Simulation summary

lead(II) titanate (No. 160) / r2SCAN meta-GGA (remark: doubtful: it includes the strain energy of another functional's geometry) / E_form: -2.59 eV per atom; vs measured: PbTiO3 (P4mm): formation enthalpy -1191 kJ/mol, or -2.468 eV/atom (single crystal, 298 K, Knudsen effusion mass spectrometry with DSC heat capacities)
Cs2LiSbCl6 (P4/mmm), on the lattice of Cs2LiSbBr6 / DFT (PBE) / calculated direct gap Eg,dir: 0.669 eV